Computed values

Calculations on $\mathrm{Br_{S}}$ (site 1 of 3) in wurtz-stannite Cu$_2$CdSnS$_4$ (1 in every 16 substituted) with r2SCAN+D3(BJ) yield a substitutional energy of 0.7 eV.
With BEEF-vdW, we obtain for IrNi$_6$Cu (space group P4/mmm, #123) a mean density of states in a window of roughly ±0.4 eV centred on E$_F$ of 1.381 states/eV per atom, a spin polarization P close to the Fermi level of -28.09 % and a maximum site-projected spin moment of 0.631 μ_B.
With DFT (PBEsol), we obtain for the CrNiP(010) surface (space group Pnma, #62) (7.0 Å slab) (remark: not the ground state) a net magnetic moment μ of 0.8 μB/atom.
With PET-OMAD-S (machine-learned potential), we obtain for the Sc$_4$N$_2$Se$_3$(010) surface (space group C2/m, #12) (3.7 Å slab) a surface energy per unit area of 0.8 J/m2.
With DFT (r2SCAN), we obtain for Cl substituting for I (site 1 of 2) in CsCrI3 (space group Pbcn) (1 in 24) a total magnetic moment per cell of 32 μ_B and a maximum site-projected spin moment of 3.838 μ_B.
With DFT (PBEsol), we obtain for $\mathrm{Zn_{Fe}}$ (site 3 of 3) in Ba$_3$TiFe$_2$O$_9$ (space group P-3m1, #164) (1 in every 4 substituted) a theoretical max. energy gap near E$_F$ of 0.479 eV and a theoretical occupied-unoccupied gap of 0.000 eV.
With DFT (PBEsol), we obtain for $\mathrm{Sn_{Si}}$ in Mn$_2$Ni$_3$Si (space group P6$_3$/mmc, #194) (1 in every 6 substituted) a substitutional energy of 1.9 eV.
With r2SCAN+rVV10, we obtain for $\mathrm{W_{Sn}}$ in 1T-SnS$_2$ (1 in every 9 substituted) a cell parameter a of 3.660 Å, a c-axis length of 5.906 Å, a doped-site bond distance d$_{avg}$, averaged over the 6 nearest neighbours of 2.448 Å and a lattice volume change on a per-atom basis of -1.046 %.
Calculations on $\mathrm{Vac_{As}}$ (q = 0) (site 2 of 7) in In$_3$GaAl$_3$As$_7$ (space group Imm2, #44) (28-atom supercell, elemental reference states) with hybrid DFT (HSE06) (remark: doubtful: it includes the strain energy of another functional's geometry) yield a formation enthalpy of 4.1 eV.
Calculations on the (11-20) surface of BaRh2Zn (space group R-3m) (11.1 Å film) with r2SCAN+SOC yield a workfunction of 3.2 eV.
Calculations on ordered In$_{0.875}$Ga$_{0.125}$Se (space group R3m, #160) with r2SCAN+rVV10 yield a theoretical band gap of 0.8 eV.
With DD-PBE0, we obtain for $\mathrm{Cd_{Zn}}$ in CuZnGaSe$_3$ (space group Cm, #8) (1 in every 6 substituted) a theoretical max. energy gap near E$_F$ of 0.810 eV and a theoretical occupied-unoccupied gap of 0.810 eV.
Calculations on $\mathrm{Bi_{Hg}}$ in montroydite (HgO) (space group Pnma, #62) (1 in every 16 substituted) with MS-PBEl (remark: doubtful: it includes the strain energy of another functional's geometry) yield a substitutional energy of -0.5 eV.
With DFT (PBEsol), we obtain for a (110) surface slab of Ga$_2$NP (~9 Å thick, indexed on the ordered crystal's axes, outermost P replaced by Sb) a nearest-neighbor distance averaged over all atoms of 2.027 Å, an out-of-plane distance between the outermost atoms of 8.834 Å and a first-neighbor distance from a substitutional site to the film's host atoms of 2.540 Å.
With SevenNet-l3i5+D3(BJ) (machine-learned potential), we obtain for Sb$_2$SeTe$_2$ (space group C2/m, #12) a V/N of 30 Å^3/atom. As measured, Sb2SeTe2 (R-3m) has a volume of 30.32 Å³/atom (302 K, diffraction).
Calculations on Mg$_4$Zn$_4$SeTe$_7$ (space group Pmm2, #25) with hybrid DFT (HSE06) yield a theoretical band gap of 2.2 eV.
With PET-OMat-S (machine-learned potential), we obtain for TiTa5Ni2 (space group P-4m2) a C44 of 59.06 GPa, a largest normal-mode wavenumber at the simulation cell's Brillouin-zone center of 316.7 cm^-1, a Voigt-Reuss-Hill Poisson ratio ν$_{VRH}$ of 0.309, a longitudinal acoustic velocity (polycrystalline average) of 4.541 km/s, a transverse elastic wave velocity in the polycrystal of 2.385 km/s and a θ$_D$ from the mean sound velocity of 313.8 K.
With r2SCAN+SOC, we obtain for the BaIrP(001) surface (space group Cmce, #64) (3.8 Å slab) (remark: doubtful: it includes the strain energy of another functional's geometry) a surface energy per unit area of 1.2 J/m2.
With HISS, we obtain for the (11-20) surface of Zr2Se (space group P63/mmc) (6.9 Å film) a theoretical band gap of 0.0 eV.
Calculations on MgNi$_2$P$_2$ (space group I4/mmm, #139) with MACE-MPA-0 (machine-learned potential) yield a V/N of 13 Å^3/atom.
With r2SCAN+rVV10, we obtain for $\mathrm{S_{O}}$ (site 3 of 3) in La$_3$SnO$_3$ (space group P-1, #2) (1 in every 12 substituted) (remark: doubtful: it includes the strain energy of another functional's geometry) a substitutional energy of 2.4 eV.
With HSEsol, we obtain for the GaB$_2$P$_2$Sb(11-20) surface (space group P3m1, #156) (7.2 Å slab) (remark: doubtful: it includes the strain energy of another functional's geometry) a surface energy per unit area of 1.0 J/m2.
Calculations on the CuSn$_2$(311) surface (space group Fm-3m, #225) (9.6 Å slab) with DFT (r2SCAN) yield a surface energy per unit area of 0.6 J/m2.
Calculations on the SrMgSn(100) surface (space group Pnma, #62) (12.1 Å slab) with SCAN+rVV10 (remark: doubtful: it includes the strain energy of another functional's geometry) yield a surface energy per unit area of 1.1 J/m2.
Calculations on the FeIr$_3$Zn$_2$(010) surface (space group Cmmm, #65) (6.3 Å slab) with hybrid DFT (HSE06) yield a theoretical band gap of 0.0 eV.
Calculations on CaYPt$_2$ (space group Amm2, #38) with r2SCAN+SOC yield a mean density of states in a window of roughly ±0.2 eV centred on E$_F$ of 0.454 states/eV per atom and an average Fermi velocity of 4.956 10⁵ m/s.
Calculations on a nanosheet of SnGeSe$_3$ (space group P-31m, #162) (N = 2 layers) with rev-vdW-DF2 yield an energy of cleavage of 0.3 J/m2.
With DFT (r2SCAN), we obtain for KInTe$_2$ (space group I4/mcm, #140) a V/N of 35 Å^3/atom. Experiment gives it a volume of 33.53 Å³/atom (diffraction).
Calculations on MgCdZnO$_3$ (space group C2/m, #12) with r2SCAN+D4 yield a theoretical max. energy gap near E$_F$ of 1.320 eV and a theoretical occupied-unoccupied gap of 1.320 eV.
With DFT (PBEsol), we obtain for Na$_4$Li$_4$HfSnO$_8$ (space group P-1, #2) (remark: doubtful: it relaxed to a cell whose proportions differ from the given one's by over 8%) a strong-absorption edge at α = 10 × 10⁴ cm⁻¹ of 3.967 eV, a reflectance at 589 nm of 10.07 %, a n at 589 nm of 1.930, an extinction coefficient k at 589 nm of 0.000, a n at 193 nm of 2.141 and an extinction coefficient k at 193 nm of 0.797.
With DFT (PBEsol), we obtain for Mo$_4$AlS$_8$ (space group I-4m2, #119) (remark: doubtful: the cell isn't fully relaxed) a mean density of states in a window of roughly ±0.4 eV centred on E$_F$ of 0.518 states/eV per atom, a spin polarization P close to the Fermi level of -4.85 % and a maximum site-projected spin moment of 0.082 μ_B.
With DFT-LDA, we obtain for a nanosheet of HfSe$_2$ (space group R-3m, #166) (N = 4 layers) an energy of cleavage of 0.2 J/m2.